AgLaO3 (Pnma)
functional: r²SCAN
K0: 107 GPa

Tm6CuSb2 (P-62m)
functional: r²SCAN
K0: 68 GPa

Ac3SbAsN (Pnma)
functional: r2SCAN+rVV10
K0: 42 GPa

Tl2Nb5Te2 (P4/nmm)
functional: GGA-PBEsol
K0: 59 GPa

YB3O6 (P21/c)
functional: r2SCAN+rVV10
K0: 136 GPa

Cu2LuO4 (I41/a)
functional: r2SCAN+U+rVV10
K0: 188 GPa

Ta8Ba7O24 (Pm-3m)
functional: r²SCAN
K0: 200 GPa

TiSi17N24 (Pm)
functional: r²SCAN
K0: 247 GPa

LaCoSi3 (I4mm)
functional: r²SCAN
K0: 120 GPa

ScCoO3 (Ibca)
functional: r²SCAN
K0: 179 GPa

AlMg3 (Pm-3m)
functional: r²SCAN
K0: 48 GPa

SrV4O9 (P4/n)
functional: r2SCAN+U
K0: 55 GPa

FeMg12Li3O16 (Im-3m)
functional: r2SCAN+U
K0: 153 GPa

La2O3 (C2/m)
functional: r²SCAN
K0: 34 GPa
experiment: La2O3 (P-3m1): bulk modulus 102 GPa (powder, high-pressure X-ray diffraction)

Al16Nd15O48 (R32)
functional: r²SCAN
K0: 199 GPa

NbSbO4 (Pnna)
functional: r²SCAN
K0: 86 GPa